Computed values

Measurements on CaLu2S4 (Pnma) find a volume of 22.62 Å³/atom (diffraction). With r²SCAN, we obtain for CaLu2S4 in Pnma a volume of 23 Å³ per atom.

Calculations on K3NaTl2I6 in C2/m with r²SCAN+rVV10 yield a volume of 41 Å³ per atom.

Calculations on Sr2Pt3CuGe4 in P-4m2 with r²SCAN yield a volume of 19 Å³ per atom.

With r²SCAN, we obtain for AcMgReO6 in P312 a volume of 14 Å³ per atom.